Computed values

In experiments on unstrained Si3N4 (cubic spinel, Fd-3m), the band gap is 4.8 eV (powder, soft X-ray absorption and emission spectroscopy). According to r²SCAN, gamma-Si3N4 (space group Fd-3m) (+0.8% uniaxial strain along [110]) has a calculated Eg^dir of 3.894 eV.

According to PET-OMAD-S (machine-learned potential), MgZn₃Hg₂Te₆ (space group No. 5) (+0.8% biaxial strain in the (001) plane) has a V/N of 31.1 Å^3/atom.